DFT results

DFT-r2SCAN run on SiO2 in R-3c finished: highest vibration at Γ, without the longitudinal shift = 1215 cm⁻¹, share of the strongest infrared line between 770 and 1250 cm⁻¹ in the strength of all = 48 %, strength of the strongest infrared line between 770 and 1250 cm⁻¹ = 1272 km/mol per formula unit, strength per volume of all the infrared lines between 770 and 1250 cm⁻¹ = 56.51 km/mol per Å³, strongest infrared line between 770 and 1250 cm⁻¹ = 1075 cm⁻¹; vs observed: SiO2 (rutile (stishovite), P42/mnm): highest zone-centre phonon = 967 cm⁻¹ (Raman scattering)